LiI (Fm-3m): calculated and measured properties

Bulk modulus: calculated: r²SCAN+rVV10, Reuss's bound at 300 K 18.7 GPa; MACE-MPA-0 (machine-learned potential) 19.41 GPa; PBEsol 22.68 GPa; PBE+D3(BJ) 25.05 GPa; HSEsol 21.9 GPa; PBE 19.8 GPa; LDA 25.92 GPa; r²SCAN0 20.8 GPa; PBE0 20.3 GPa; PBE+D3 24.4 GPa; PET-OMAD-S (machine-learned potential) 21.73 GPa; r2SCAN 20.9 GPa; vdW-DF3-opt2 22.7 GPa; HSE06 19.9 GPa | measured: 18.8 GPa (NaCl type, mean cation polyhedral modulus, equals crystal's by symmetry)
Lattice constant a: calculated: AM05 5.977 Å; r²SCAN0 6.006 Å; rev-vdW-DF2 5.961 Å; PBE 6.018 Å; revPBE+D3 5.81 Å; RPBE 6.143 Å; LDA 5.807 Å; r2SCAN 5.995 Å; vdW-DF-cx 5.942 Å; PBE0 5.999 Å; HSE06+D3 5.813 Å; PBEsol 5.902 Å; HSE06 5.984 Å; LAK 6.106 Å | measured: 6.01 Å (rock salt); 6 Å (rock salt, X-ray diffraction); 6.04 Å
Cohesive energy: calculated: diffusion Monte Carlo on cohesion (with LDA's fixed nodes) 2.89 eV/atom; AFQMC on cohesion (with the RPA's size correction) 2.94 eV/atom; r2SCAN 2.78 eV/atom; r²SCAN+rVV10 2.9 eV/atom; PBE 2.66 eV/atom; the RPA on formation and cohesion (on r²SCAN's orbitals) 2.72 eV/atom | measured: 130 kcal/mol, or 2.82 eV per atom (heat of vaporization); 128 kcal/mol, or 2.78 eV per atom (six-coordinate structure)
TO phonon: calculated: PET-MAD, harmonic, on a structure that the potential relaxed and DFT didn't 131 cm⁻¹; PET-OMat, harmonic, on a structure that the potential relaxed and DFT didn't 121 cm⁻¹; PET-OMAD, harmonic, on a structure that the potential relaxed and DFT didn't 156 cm⁻¹ | measured: 144 cm⁻¹ (NaCl structure)
Volume: calculated: PET-MAD-S 1.6+D3(BJ) (machine-learned potential) 25.89 Å³/atom; PBE0 26.99 Å³/atom; PBEsol 25.7 Å³/atom; PBE 27.27 Å³/atom; PBE+D3 26.13 Å³/atom; PBEsol+D3(BJ) 24.21 Å³/atom; HSE06 27.04 Å³/atom; revPBE+D3(BJ) 24.76 Å³/atom; r2SCAN 27.25 Å³/atom; revPBE+D3 24.51 Å³/atom; HSEsol 26.03 Å³/atom; vdW-DF-cx 26.23 Å³/atom; LDA 24.48 Å³/atom; optB86b-vdW 26.42 Å³/atom | measured: 27.00 Å³/atom (diffraction)
Electronic dielectric constant: calculated: r²SCAN, on the r²SCAN+rVV10 structure 3.87; r²SCANh 3.74; PBE 4.128; r²SCAN shifted to the HSE06 gap with spin–orbit coupling 4.1; HSE06+D3 4.13; HSE06 3.87; r2SCAN 3.81; r²SCAN with spin-orbit coupling, by independent particles and with the shift to HSE06's gap, on the r²SCAN+rVV10 structure 4.1; BLYP 3.79; LDA 4.491; r²SCAN+rVV10 with independent particles and HSE06's gap, on the r²SCAN+rVV10 structure 4.11; PBE0 3.85; r²SCAN+rVV10 shifted to the HSE06 gap 4.11; PBEsol 4.345 | measured: 3.8; 3.89 (low temperature); 3.82 (square of refractive index, labelled sodium D line)